According to HSE06 hybrid DFT, SnTeO4F2 (P2/c, #13) has a calculated direct band gap of 3.43 eV and a calculated Eg^SOC of 3.26 eV.
According to HSE06 hybrid DFT, Bi2Mo3O12 (Pbcn, #60) has a calculated direct band gap of 4.43 eV and a calculated Eg^SOC of 3.60 eV. In experiments on Bi2Mo3O12 (P21/c), the band gap is 2.88 eV.
At the HSE06 hybrid DFT level, Lu2Si3O3N4 (P-421m) shows a calculated direct band gap of 4.63 eV.
At the r2SCAN meta-GGA level, Mg5Cd3Hf4O16 (C2, #5) shows a calculated direct band gap of 3.74 eV.
At the DFT (PBEsol) level, CsHf4O7N (C2/c, #15) shows a calculated direct band gap of 3.91 eV.
At the HSE06 hybrid DFT level, PbBi6O8(SO4)3 (P-1, #2) shows a calculated direct band gap of 2.11 eV.
According to HSE06 hybrid DFT, GdMg3(BF4)8 (P-1) has a calculated direct band gap of 2.32 eV.
At the HSE06 hybrid DFT level, Cs3Cu6Ti2ReTe4Se8 (P1, #1) shows a calculated direct band gap of 0.56 eV and a calculated Eg^SOC of 0.52 eV.
According to HSE06 hybrid DFT, Li6Gd2UN6 (P-31m, #162) has a calculated direct band gap of 2.56 eV.
According to HSE06 hybrid DFT, Sr3SnSeS3 (Cm, #8) has a calculated direct band gap of 1.28 eV and a calculated Eg^SOC of 1.20 eV.
At the HSE06 hybrid DFT level, BaCaHf2O6 (R3) shows a calculated direct band gap of 5.92 eV, a density of 7.55 g/cm3 and an energy above the convex hull of competing phases of 42 meV/atom.
At the HSEsol level, Ca6Zn15Sb14 (P3, #143) (no spin) shows a calculated direct band gap of 0.49 eV and a density of 5.60 g/cm3.
At the HSE06 hybrid DFT level, Mg2Hf5O12 (P-1, #2) shows a calculated direct band gap of 6.35 eV, a density of 8.57 g/cm3 and an energy above the convex hull of competing phases of 40 meV/atom.
At the HSE06 hybrid DFT level, argutite (GeO2) shows a calculated direct band gap of 3.65 eV and a calculated Eg^SOC of 3.65 eV. When it is measured, the band gap is 4.68 eV (rutile, 10 K, optical absorption).
At the HSE06+D3 level, SnS (Pnma, #62) shows a calculated direct band gap of 1.21 eV, a calculated Eg^SOC of 0.90 eV, a density of 5.43 g/cm3 and an energy above the convex hull of competing phases of -101 meV/atom. As measured, SnS (Pnma) has a smallest direct gap of 1.3 eV (orthorhombic, approximate), a band gap of 1.09 eV (orthorhombic, 300 K) and a density of 5.2 g/cm³ (orthorhombic).
According to HSE06 hybrid DFT, Ba2Ge5N8 (Pmn2_1, #31) has a calculated direct band gap of 3.45 eV and a calculated Eg^SOC of 3.45 eV.
At the HSE06 hybrid DFT level, TeO3 (P6_3/mmc, #194) shows a calculated direct band gap of 2.45 eV and a calculated Eg^SOC of 2.28 eV. Experiment gives TeO3 (VF3-type rhombohedral (phase I, beta-TeO3), R-3c) a band gap of 3.25 eV (powder).
According to r2SCAN+U, LuBi11W4Te4O42 (P1, #1) has a calculated direct band gap of 2.30 eV.
At the HSE06 hybrid DFT level, PrCuS2 (P2_1/c, #14) (remark: 4f levels left out) shows a calculated direct band gap of 2.04 eV.
According to HSE06 hybrid DFT, SrGa2O4 (Pnma, #62) has a calculated direct band gap of 4.68 eV.
According to HSE06 hybrid DFT, CdZnO2 (Pna21) has a calculated direct band gap of 1.62 eV, a calculated Eg^SOC of 1.61 eV, a density of 6.25 g/cm3 and an energy above the convex hull of competing phases of 13 meV/atom.
According to HSE06 hybrid DFT, Mg3ZnO4 (I4/mmm, #139) has a calculated direct band gap of 5.54 eV.
According to r2SCANh, FeTaO4 (I4_1md, #109) has a calculated direct band gap of 3.19 eV, a density of 7.55 g/cm3 and an energy above the convex hull of competing phases of 19 meV/atom.
At the r2SCAN+rVV10 level, Zn4Be3H4Te5 (P1) shows a calculated direct band gap of 2.36 eV.
According to HSE06 hybrid DFT, CoGa2S4 (I-4, #82) has a calculated direct band gap of 3.21 eV and a calculated Eg^SOC of 3.04 eV.
At the HSE06 hybrid DFT level, TaNiIn (F-43m, #216) shows a calculated direct band gap of 0.36 eV and a calculated Eg^SOC of 0.10 eV.
According to HSE06 hybrid DFT, KNdTeSe (R3m, #160) (remark: 4f levels left out) has a calculated direct band gap of 2.78 eV and a calculated Eg^SOC of 1.78 eV.
At the HSE06 hybrid DFT level, ZnBe2Te3 (Cc, #9) shows a calculated direct band gap of 3.14 eV and a calculated Eg^SOC of 2.46 eV.
At the HSE06 hybrid DFT level, Ba4Ge5Si3O20 (P1, #1) shows a calculated direct band gap of 5.57 eV, a density of 4.23 g/cm3 and an energy above the convex hull of competing phases of 26 meV/atom.
At the HSE06 hybrid DFT level, SiPN3 (Cc, #9) shows a calculated direct band gap of 5.84 eV.
According to HSE06 hybrid DFT, Tl2WO6 (Pbcn, #60) has a calculated direct band gap of 2.85 eV.
At the r2SCAN+U level, LiNi2TiSi2O8 (Pc, #7) shows a calculated direct band gap of 2.10 eV.